Simulation summary

* Lu3InO6 (space group R-3): DFT-PBEsol V/N 13.7 A^3/atom
* Hf2Ta5C7 (space group R-3m): r2SCAN+rVV10 density of states within about 0.4 eV of the Fermi energy 0.268 states/eV per atom
* Mg4CdZnSe6 (space group P2/m): DFT-r2SCAN theoretical max. energy gap near E_F 1.185 eV, theoretical HOMO-LUMO gap 1.185 eV
* ordered In0.5Ga0.5S (space group C2/c), (001) facet, 11.9 Å film: DFT-r2SCAN average nearest-neighbour interatomic distance 2.400 angstrom, slab thickness between the outermost nuclei 10.64 angstrom, shortest nearest-neighbor distance 2.140 angstrom
* β-Nb2C, (10-10) facet, 20.2 Å film: r2SCAN+SOC work function Φ 3.52 eV
* La2Pt2Ge3 (space group P21/m), Ca_La (9-fold site), 1 in 8: DFT-r2SCAN density of states within about 0.4 eV of the Fermi energy 0.383 states/eV per atom
* Ag4SnBi (space group F-43m), Si_Bi, 1 in 4: DFT-PBEsol density of states within about 0.4 eV of the Fermi energy 0.342 states/eV per atom
* Pd5Ni7, slab cut parallel to the (100) plane, about 12 Å thick ({10-12} on the underlying hexagonal axes): DFT-r2SCAN work function Φ 4.75 eV
* Pd4SiP (space group I41/amd), (110) facet, 4.0 Å film: DFT-r2SCAN surface energy γ 1.09 J/m^2
* ordered Hf0.5Zr0.5V2 (space group F-43m): DFT-r2SCAN density of states within about 0.4 eV of the Fermi energy 2.015 states/eV per atom
* Zn3Al2Se6 (space group R3): DFT-PBEsol formation energy from the elements -0.73 eV/atom
* Ni2Au3CuSn6 (space group P-31m): HSE12 theoretical energy gap 0.00 eV
* Cs2MnSnTe4 (space group Fddd), (001) surface, 19.0 Å film: DFT-r2SCAN conduction band minimum below the vacuum level 3.39 eV
* Ta3VN4 (space group P-6m2): SG4 V/N 10.1 A^3/atom
* Ac2Cu2O2SeS (space group Imma): DFT-PBEsol CBM effective mass 0.44 m_e
* PbHfO3 (space group P21/m), (010) facet, 6.9 Å film: HSEsol theoretical energy gap 4.14 eV; vs expt.: bulk PbHfO3 (perovskite, Pbam): band gap 3.4 eV (optical measurement)